First-principles data

PET-OMat (a learned potential that was trained on PBE), at its own relaxed structure and not DFT's predicts that σ-Ta2Al has a volume of 17.2 Å³/atom.

r2SCAN+D4 gives cubanite (CuFe2S3) in Pnma a volume of 18.1 Å³/atom. Experimentally, CuFe2S3 (Pnma) has a volume of 18.59 Å³/atom (diffraction).

PET-OMATPES (a learned potential that was trained on r2SCAN), at its own relaxed structure and not DFT's gives vysotskite (palladium monosulfide) a volume of 17.4 Å³/atom. In experiments on it, the volume is 17.07 Å³/atom (diffraction).

vdW-DF2 gives BaCuSeF in No. 129 a volume of 22.6 Å³/atom.

AM05 predicts that EuB6 (europium hexaboride) in No. 221 has a volume of 10.0 Å³/atom. Measurements on it find a volume of 10.51 Å³/atom (diffraction).

HSE06 hybrid DFT gives cubic Laves phase ZrFe2 a volume of 15.8 Å³/atom. As measured, it has a volume of 14.83 Å³/atom (diffraction).

vdW-DF2 gives NaMgF3 (sodium magnesium trifluoride) in No. 62 a volume of 11.8 Å³/atom. Experiment gives it a volume of 11.16 Å³/atom (75 K, diffraction).

vdW-DF2 gives rock-salt SnTe in Fm-3m a volume of 37.1 Å³/atom. Measurements on SnTe (Fm-3m) find a volume of 31.11 Å³/atom (diffraction).

revPBE+D3 predicts that TlAgTe2 in No. 119 has a volume of 27.4 Å³/atom. In the lab, it shows a volume of 29.23 Å³/atom (diffraction).

optB88-vdW gives CsTmZnTe3 in No. 63 a volume of 35.4 Å³/atom. As measured, it has a volume of 34.86 Å³/atom (153 K, diffraction).

r2SCAN+D4 predicts that perovskite lanthanum rhodium oxide has a volume of 12.4 Å³/atom. Experiment gives LaRhO3 (Pnma) a volume of 12.43 Å³/atom (294 K, diffraction).

DFT (PBEsol) predicts that Hf3Si2 in No. 127 has a volume of 17.6 Å³/atom.

r2SCAN-L gives rock salt barium monosulfide in No. 225 a volume of 32.7 Å³/atom. In the lab, it shows a volume of 32.58 Å³/atom (diffraction).

DFT-LDA predicts that wurtzite-stannite Cu2CdGeS4 in Pmn21 has a volume of 18.7 Å³/atom. Experimentally, it has a volume of 19.85 Å³/atom (diffraction).

vdW-DF3-opt2 predicts that FeSi2 in Cmce has a volume of 12.4 Å³/atom. Measurements on it find a volume of 12.54 Å³/atom (diffraction).

B3LYP predicts that CsErZnSe3 in No. 63 has a volume of 32.2 Å³/atom. In experiments on CsErZnSe3 (Cmcm), the volume is 29.45 Å³/atom (153 K, diffraction).